Computed values

Within Stillinger-Weber (force field), wurtzite CdTe in P63mc (at 0.5 GPa) (remark: without LO-TO splitting) is found to have a top optical phonon of 206 cm⁻¹. Measurements on CdTe (F-43m) at ambient pressure find a highest zone-centre phonon of 141 cm⁻¹ (Raman scattering).

zinc-blende indium(III) nitride (under uniaxial strain of +3% in the [110] direction, other dimensions fixed) was studied in GFN1-xTB (tight binding) (remark: without LO-TO splitting), where its top optical phonon equals 413 cm⁻¹. As measured, InN (F-43m) has a highest zone-centre phonon of 457 cm⁻¹ (film, Raman scattering).

Zr2VRu3Si3 in Amm2 was studied in SevenNet-0 (machine-learned potential) (remark: without LO-TO splitting), where its top optical phonon equals 415 cm⁻¹.

Within GGA-PBEsol, PbTiO3 in R3m (remark: without LO-TO splitting) is found to have a top optical phonon of 564 cm⁻¹. When PbTiO3 (tetragonal, P4mm) is measured, the highest zone-centre phonon is 794 cm⁻¹ (single crystal, A1(LO3) mode, Raman).

Within GGA-PBEsol, CsH2PO4 in P21/m (-3% uniaxial strain along [001]) (remark: without LO-TO splitting) is found to have a top optical phonon of 2507 cm⁻¹. In experiments on unstrained CsH2PO4 (P21), the highest zone-centre phonon is 2680 cm⁻¹ (80 K, Raman).

Within SevenNet-l3i5 (machine-learned potential), hexagonal Al1 C2 Ge1 Ta4 in #187 (remark: without LO-TO splitting) is found to have a top optical phonon of 577 cm⁻¹.

β-TaNO was studied in r²SCAN (remark: without LO-TO splitting), where its top optical phonon equals 845 cm⁻¹. Measurements on TaNO (P21/c) find a highest zone-centre phonon of 835 cm⁻¹ (powder, Raman at ambient conditions).

1T-hafnium(IV) selenide in #164 ((0001) in-plane biaxial strain of -3%) was studied in optB86b-vdW (remark: without LO-TO splitting), where its top optical phonon equals 229 cm⁻¹.

RbZn2BO3H2 in R32 was studied in AM05 (remark: without LO-TO splitting), where its top optical phonon equals 1700 cm⁻¹.

Within GGA-PBEsol, trigonal Al1 As6 Ga2 In3 in #157 (remark: without LO-TO splitting) is found to have a top optical phonon of 330 cm⁻¹.

Within SevenNet-0 (machine-learned potential), MgCd2ZnO4 in R3m (remark: without LO-TO splitting) is found to have a top optical phonon of 549 cm⁻¹.

Within PET-OMat-S (machine-learned potential), rhombohedral Ni1 O3 Sc1 in #146 (remark: without LO-TO splitting) is found to have a top optical phonon of 575 cm⁻¹.